Calculated properties

Calculations on the (010) surface of Cs2AuCuSe2 [C2/m] (8.1 Å film) with HSE06 yield a mean distance to the nearest neighbour of 2.677 Å, a distance between the film's outermost nuclei of 5.739 Å and a shortest distance between two atoms of 2.288 Å.
With PBEsol, we obtain for a neutral Co vacancy in TaCoAl2 [P4/mmm] (32-atom cell, from the pure elements) a formation energy of 1.06 eV.
With HSE06@PBE, we obtain for a neutral aluminum antisite on the indium site (site 4 of 4) in In4AlPAs4 [No. 8] (cell size N_atoms = 30) a calculated widest gap near the Fermi level of 1.010 eV and a calculated gap between filled and empty levels of 1.010 eV.
With LDA, we obtain for face-centered cubic Ir a calculated band gap of 0.00 eV. In the lab, it shows a band gap of 0 eV (a metal, no gap).
Calculations on a neutral nitrogen interstitial defect in Ti3Si2 [No. 127] (supercell of 30 atoms, under titanium-rich conditions) with MS1 (remark: doubtful: it includes the strain energy of another functional's geometry) yield a formation energy of -2.19 eV.
Calculations on a tin-for-indium substitution (4-fold site) in In3O4 [No. 141] (substituted fraction x = 1/12) with r²SCAN yield a lattice constant a of 6.584 Å, a lattice constant c of 9.349 Å, a mean distance from the doped site to its 4 nearest neighbours of 2.342 Å and a change in volume per atom of 1.331 %.
With HSE06, we obtain for the (11-20) surface of Cs2Rb2HgBi2 [R-3m] (15.9 Å film) an ionization energy of 2.96 eV.
With LDA, we obtain for an aluminum-for-gallium substitution (site 4 of 6) in Ga6Te3SeS2 [No. 8] (substituted fraction x = 1/18) a calculated widest gap near the Fermi level of 1.125 eV and a calculated gap between filled and empty levels of 1.125 eV.
Calculations on a vanadium-for-tantalum substitution (site 2 of 2) in SrTa4O11 [No. 182] (substituted fraction x = 1/8) with HSE06 yield a lattice constant a of 6.300 Å, a lattice constant c of 12.16 Å, a mean distance from the doped site to its 6 nearest neighbours of 1.936 Å and a change in volume per atom of -0.797 %.
With r²SCAN, we obtain for a (11-20) film of Co2Ni7 (about 8 Å thick ({211} on the underlying cubic axes), with Al for the outermost Ni) a magnetic moment of 0.79 μB per atom.
Calculations on a bromine-for-selenium substitution (next to 3 Ta) in a sheet of VTaCSe2 (with 25% bromine) with r²SCAN (remark: doubtful) yield a work function of 4.24 eV.
With r²SCAN, we obtain for a (100)-oriented Co5Cu2 surface [No. 71] (film thickness 4.9 Å) (remark: doubtful) a spin polarisation near the Fermi level of -60.85 %.
Calculations on In substituting for Al (next to 9 Al and 3 Ni) in NiAl [P-3m1] (1 in 27) with PBEsol (remark: doubtful: the cells may be in different spin or electronic states, so their differences needn't come from the stated change) yield a net spin moment of the cell of 6.365 μB.
With r²SCAN, we obtain for a neutral vanadium antisite on the hafnium site in HfTa4VC4 [No. 166] (cell size N_atoms = 40) a mean outward shift of the defect site's first shell of neighbours of -0.058 Å and a largest shift of a host atom of 0.060 Å.
With PBEsol, we obtain for CuAgSn2Zn2Mn2Se8 [No. 5] a calculated band gap of 0.00 eV.
With r²SCAN, we obtain for Pd substituting for Ti in geikielite (MgTiO3) [R-3] (1 in 8) a substitution energy of 9.02 eV.
With r2SCAN+SOC, we obtain for the (010) surface of Rb2CdSbH [P21/m] (4.7 Å film) (remark: doubtful: it includes the strain energy of another functional's geometry) a surface energy of 0.31 J/m².
Calculations on Mg3ZrIr4 [P4/mmm] with vdW-DF yield a density of states within about 0.4 eV of the Fermi level of 0.395 states/eV per atom.
Calculations on RbKMn2Cl6 [No. 65] with r²SCAN (remark: doubtful) yield an electron effective mass of 1.27 electron masses.
Calculations on a (11-20)-oriented Rb2K2CdP2 surface [No. 166] (film thickness 14.5 Å) with SG4 yield an ionization energy of 2.54 eV.
Calculations on the (100) surface of YZn2Ga2 [P4/nmm] (4.1 Å film) with r²SCAN (remark: doubtful) yield a density of states within about 0.2 eV of the Fermi level of 0.390 states/eV per atom.
With LDA, we obtain for a (100)-oriented Ni3Si surface [No. 139] (film thickness 7.0 Å) (remark: doubtful: it includes the strain energy of another functional's geometry) a surface energy of 2.85 J/m².
With HSE06, we obtain for a (11-20)-oriented CaAuAs surface [No. 186] (film thickness 8.8 Å) (remark: doubtful: it includes the strain energy of another functional's geometry) a surface energy of 0.78 J/m².
Calculations on InGa3BNP4 [No. 8] with PET-MAD-S 1.6 (machine-learned potential) yield a shear modulus (Hill average) of 58.90 GPa, a Young's modulus (Hill average) of 147.0 GPa, a highest zone-centre vibration of the computed cell of 830.6 cm⁻¹, an energy of mixing from Ga4BNP4 and In4BNP4 in the Cm structure of 12.95 meV/atom, a Poisson's ratio (Hill average) of 0.248 and a longitudinal speed of sound in a polycrystal of 6.229 km/s.